Calculated properties

compound & symmetry & system & method & formation enthalpy [eV atom⁻¹] & lab value \\
\hline
Ba₃P₄Zn₂ & C2/m, No. 12 & - & HSE06 & -0.96 & - \\
Ir7B3 & P63mc & - & r2SCAN & -0.01 & - \\
MoO₄Sn & I4₁md, No. 109 & - & r2SCAN & -1.93 & - \\
Dy₄Se₃ & R3̄m, No. 166 & - & r2SCAN+rVV10 & -1.72 & - \\
Si₃Sr₂Zn & Fmmm, No. 69 & - & r2SCAN & -0.51 & - \\
Cu₂PbS₄Si & P3₂21, No. 154 & - & HSE06+D3 & -0.58 & - \\
Au₂Mg₃Zn & P3̄m1, No. 164 & - & r2SCAN & -0.46 & - \\
Co₃ErSn₆V₃ & P6mm, No. 183 & - & r2SCAN & -0.15 & - \\
Pd₅Te₆ & C2/m, No. 12 & - & r2SCAN & -0.29 & - \\
Ca₃Sn & Pm3̄m, No. 221 & - & r2SCAN & -0.52 & - \\
C₃NbTi₅ & C2/m, No. 12 & - & r2SCAN & -0.71 & - \\
Mg3HgO4 & Cm & - & r2SCAN & -2.17 & - \\
BaO₃Zn₂ & Cmc2₁, No. 36 & - & PBEsol & -1.89 & - \\
VS & Pnma & no spin & r2SCAN & -1.04 & VS (phase not stated): formation enthalpy = -45 kcal/mol (298 K) \\
Ba3SrTa2O9 & P63/m & - & HSE06 & -3.09 & - \\
Cu₃HgTe₂ & C2/m, No. 12 & - & r2SCAN+rVV10 & -0.04 & - \\
CuLaTe₂ & R3̄m, No. 166 & - & r2SCAN & -0.97 & - \\
KP & P2₁2₁2₁, No. 19 & - & HSE06 & -0.47 & - \\
GdPb₃ & Pm3̄m, No. 221 & - & r2SCAN & -0.38 & formation enthalpy = -42.88 kcal/mol, or -0.4649 eV/atom (AuCu3 type, 298 K, DTA) \\
SSb & P3̄m1, No. 164 & - & rev-vdW-DF2 & -0.21 & - \\
Ca₂HfO₄ & P4₂/ncm, No. 138 & - & r2SCAN & -3.46 & - \\
MoN₄Ti₃ & Pm3̄m, No. 221 & - & HSE06 & -1.37 & - \\
Mg₂SSe & R3m, No. 160 & - & HSE06+D3 & -1.49 & - \\
BiTe & P3̄m1, No. 164 & - & r2SCAN+D4 & -0.23 & formation enthalpy = -34 kJ/mol (298 K, EMF of concentration cells) \\
N₅Sr₂W₂ & C2/m, No. 12 & - & r2SCAN & -0.92 & - \\
In₃Sc₄Zn & P4/mmm, No. 123 & - & r2SCAN & -0.51 & - \\
MgN₄W₃ & Pm3̄m, No. 221 & - & r2SCAN & -0.20 & - \\
O₈Pb₃Zn₂ & C2/m, No. 12 & - & r2SCAN & -1.11 & - \\
BiSbSe₂Te & R3m, No. 160 & - & r2SCAN+rVV10 & -0.32 & - \\
Li₂N₂Zr & P3̄m1, No. 164 & - & HSE06 & -1.22 & - \\
Li₂Pd₂Si & I4/mmm, No. 139 & - & r2SCAN+rVV10 & -0.41 & - \\
AsCsNa₂O₄ & P2₁/m, No. 11 & - & r2SCAN+rVV10 & -1.84 & - \\